First-principles data

Compound, Symmetry, Case, experimental value, Theory, Remark, Result
ZrSi₂GeO₈, P1̄, -, -, MACE-MPA-0 (machine-learned potential), without LO-TO splitting, ω_max(Γ) 835 cm^-1
K₂PNO₆, Pm, -, -, GGA-PBEsol, -, a-axis lattice constant 4.542 Å; b lattice parameter 5.628 Å; unit cell dimension c 6.984 Å; ρ 2.121 g/cc; avg. NN distance r_NN 1.632 Å; interaxial angle β in the conventional cell 106.0 degrees
CrCTe, Cmc2₁, on the lattice of MoCTe, -, GGA-PBE, -, calculated band gap E_g 0.00 eV
ZrGe₃O₈, C2/m, at 6 GPa, -, DFT-LDA, -, cell volume per atom 9.8 A^3/atom
TiMoN₂, C2/m, "+1.6% biaxial strain in the (100) plane, other dimensions held", -, GGA-PBEsol, -, calculated band gap E_g 0.00 eV
Ba₂FeTeO₆, Fm3̄m, -, -, GGA-PBEsol, -, highest spin magnetic moment among all atomic sites 3.676 Bohr magnetons
Fe₈PtNi₃, P3̄m1, -0.75% uniaxial strain along [0001], -, GGA-PBEsol, -, net spin moment 1.91 μB/atom
Hf₃S₄Se₂, P3̄m1, +2% biaxial strain in the (0001) plane, -, SevenNet-0+D3(BJ) (machine-learned potential), without LO-TO splitting, ω_max(Γ) 327 cm^-1
ScGa₂AlN₄, P4̄2m, -0.5% biaxial strain in the (001) plane, -, GGA-PBE, -, m_h* (harmonic average over directions) 1.587 mₑ
PbSiC₂, R3m, -, -, GW (G₀W₀@PBE), -, calculated band gap E_g 1.16 eV
CsCl-type IrGa, Pm3̄m, -, volume 13.55 Å³/atom (diffraction), RPBE, -, cell volume per atom 14.6 A^3/atom
Na₃Sb (trisodium antimonide), Pmm2, on the lattice of Ag3Sb, -, PBEsol+D3(BJ), -, Fermi velocity averaged over the Fermi surface 7.440 10⁵ m/s
TiNbO4, Pca21, -, -, MACE-MPA-0 (machine-learned potential), -, bulk modulus B_0 165 GPa
Cu3TaSe2S2, Cmm2, -, -, GGA-PBE, -, formation energy -0.58 eV atom⁻¹
fluorite-type cobalt disilicide, Fm3̄m, at 1.5 GPa, CoSi2 (Fm-3m) at ambient pressure: volume 12.87 Å³/atom (diffraction), PET-OMAD-S (machine-learned potential), -, cell volume per atom 12.4 A^3/atom
AlGa₃P₄, P4̄3m, -, -, GGA-PBE, -, calculated lowest direct band-gap energy E_dir 1.721 eV